We ran AM05 on CaO2 [I4/mmm, #139] and found that its calculated energy gap is 2.8 eV.

When cubic HfO2 [Fm-3m, #225] (under an applied pressure of 3 GPa) is calculated with PBE, the a is 5.063 Å, the density ρ is 10.77 g cm⁻³, the ⟨dNN⟩ is 2.192 Å and the avg. NN distance at the Hf site (8 neighbors) is 2.192 Å. When HfO2 (fluorite, Fm-3m) at ambient pressure is measured, a = 5.115 Å and the density is 10.3 g/cm³ (high-temperature phase).

When WSi3C4 [P3m1, #156] (+0.75% (0001) biaxial strain) is calculated with r2SCAN, the out-of-plane strain normal to (0001) is -0.271 %.

When Ba2BiTaO6 [I4/m, #87] (uniaxial ε_[001] = +2.4%, ε⊥ = 0) is calculated with PBE, the calculated direct band gap is 2.657 eV. In the lab, Ba2BiTaO6 (R-3) shows a band gap of 3.2 eV (film, 40 nm, optical absorption).

We ran EAM (force field) on hcp Ag [P63/mmc] (+3% biaxial strain in the (0001) plane) and found that its ΔE vs. the undeformed cell is 16.15 meV/atom and its mean in-plane stress σ∥ (positive = tensile) is 4.620 GPa.

When CsCl-type ZrPt is calculated with PBEsol (remark: without LO-TO splitting), the highest optical phonon frequency at Γ is 127 cm-1.

When ordered Cs0.5Rb0.5Cl [R-3m, #166] is calculated with HSE06@PBE, the calculated energy gap is 6.1 eV.

When MgRuSn4 [I4/mcm] (+2.4% biaxial strain in the (001) plane, other dimensions held) is calculated with PBE, the ⟨dNN⟩ is 2.900 Å, the shortest Ru nearest-neighbour distance is 2.846 Å and the longest center-to-vertex distance in the Ru coordination polyhedron is 2.927 Å.

We ran PBE on SrLaGaO4 [I4mm, #107] (+0.5% (110) biaxial strain) and found that its calculated direct band gap is 3.553 eV.

We ran SevenNet-l3i5 (machine-learned potential) on PbCd4S5 [C2/m, #12] and found that its frequency of the lowest Γ-point optical mode (negative values denote imaginary frequencies) is 43.61 cm-1.

We ran PBE+U on Ni-diopside (CaNiSi2O6) (uniaxial strain ε = -1% along [001]) and found that its largest single-site spin moment (m_max) is 1.760 μ_B.

When ordered GeS0.25Se0.75 [Pm, #6] (uniaxial strain ε = +2.4% along [100]) is calculated with LDA, the ΔE vs. the undeformed cell is 0.902 meV/atom and the uniaxial stress (+ tensile, − compressive) is 0.668 GPa.

We ran MACE-MPA-0 (machine-learned potential) on HfSiS [P4/nmm] (+1% biaxial strain in the (001) plane) and found that its frequency of the lowest Γ-point optical mode (negative values denote imaginary frequencies) is 92.98 cm-1.

When BiFe2SbO6 [Cm, #8] (+2% (100) biaxial strain) is calculated with HSE06, the largest single-site spin moment (m_max) is 4.177 μ_B.

We ran r2SCAN on Ba2Sr2Mn2O7 [P21/c, #14] and found that its total magnetic moment per atom is 0.0 μB per atom.

When WCo3PtFe3 [P-4m2] is calculated with MACE-MPA-0 (machine-learned potential), the atomic volume is 12 Å³/atom.